At the r2SCAN level, silver aluminum germanide (AgAlGe) in F-43m, No. 216 shows a volume of 19.3 Å³/atom. At the r2SCAN level, lutetium silver oxide (Lu3AgO6) in P-1, No. 2 shows an energy of formation of -2.94 eV/atom. According to PBEsol, ruthenium silicide (Ru2Si) in P-62m, No. 189 (in the unit cell of Co2Si) has a lowest optical phonon at the zone centre (negative if imaginary) of 154.4 cm⁻¹. According to MS-B86bl, AgSn2 in Fm-3m (+1.6% biaxial strain in the (111) plane, other dimensions held) has an energy relative to the unstrained cell of 4.316 meV/atom and a mean in-plane stress, positive in tension of 1.728 GPa. According to LDA, CuC2N3 in Cmcm, No. 63 (+2% equibiaxial strain in (010), other strain components zero) (remark: doubtful: it relaxed to a cell whose proportions differ from the given one's by over 8%; without LO-TO splitting) has a top optical phonon of 2404 cm-1. In the lab, unstrained CuC2N3 (Cmcm) shows a highest zone-centre phonon of 2294 cm⁻¹ (powder, Raman and infrared spectroscopy). At the r2SCAN+D3(BJ) level, Zn2TeS in P1 shows a density of 4.936 g/cm³, a mean distance to the nearest neighbour of 2.396 Å, a lattice constant a of 7.029 Å, a lattice constant b of 7.046 Å, a lattice constant c of 7.181 Å and a mean distance from Te to its 4 nearest neighbours of 2.670 Å. At the evGW0@r2SCAN level, chalcopyrite ZnGeAs2 shows a theoretical band gap of 1.22 eV. In experiments on ZnGeAs2 (I-42d), the band gap is 1.15 eV (chalcopyrite, 300 K). According to WC, MgYPd4 intermetallic in F-43m, No. 216 has a density of states within about 0.2 eV of the Fermi level of 0.418 states/eV per atom.